Simulation summary

Q: What does DFT (PBEsol) give for rock-salt ScN (space group Fm-3m, no. 225) (uniaxially strained by -1.2% along [110])?
A: The average volume per atom is 11 A^3/atom.
Experiment gives unstrained ScN (Fm-3m) a volume of 10.94 Å³/atom (diffraction).

Q: What does GLLB-SC give for ScInYGaN4 (space group P2/m) (-1.6% uniaxial strain along [100])?
A: The CBM effective mass is 0.12 m₀.